Cu3 K1 Se2 (space group C2/m, #12), neutral selenium vacancy defect (Vac$_\text{Se}$) (6-fold site), 36-atom cell by SCAN+rVV10 -> calculated widest gap near the Fermi level 0.819 eV, calculated gap between filled and empty levels 0.819 eV
Cd7 S2 Te5 (space group R3m, #160) by r2SCAN+D4 -> calculated widest gap near the Fermi level 0.590 eV, calculated gap between filled and empty levels 0.590 eV
Ba2 Bi1 Li2 Sb1 (space group P$\bar{6}$m2, #187), bismuth-site arsenic (As$_\text{Bi}$), 1 in 4 by rev-vdW-DF2 -> calculated widest gap near the Fermi level 0.578 eV, calculated gap between filled and empty levels 0.578 eV
Mg3 Pb5 S7 Se1 (space group Cm, #8), sulfur-site tellurium (Te$_\text{S}$) (site 7 of 7), 1 in 21 by r2SCAN meta-GGA -> calculated widest gap near the Fermi level 0.239 eV, calculated gap between filled and empty levels 0.239 eV
kesterite Cu2ZnGeS4 (space group I-4), Be substituting for Zn, 1 in 4 by vdW-DF3-opt2 -> calculated widest gap near the Fermi level 0.698 eV, calculated gap between filled and empty levels 0.698 eV; vs experiment: undoped Cu2ZnGeS4 (I-4): band gap 2.25 eV (single crystal, spectroscopic ellipsometry at room temperature)
Pb1 Se2 (space group I4/mcm, #140) by HSE06 hybrid DFT -> calculated widest gap near the Fermi level 0.324 eV, calculated gap between filled and empty levels 0.324 eV
2H-AgAlO$_{2}$ by HSE03 -> calculated widest gap near the Fermi level 2.647 eV, calculated gap between filled and empty levels 2.647 eV; vs experiment: AgAlO2 (orthorhombic β, Pna21): band gap 2.95 eV
Se2 Te3 Zn5 (space group Imm2, #44), neutral tellurium on the selenium site (Te$_\text{Se}$), 30-atom cell by HSE12+SOC -> calculated widest gap near the Fermi level 2.107 eV, calculated gap between filled and empty levels 2.107 eV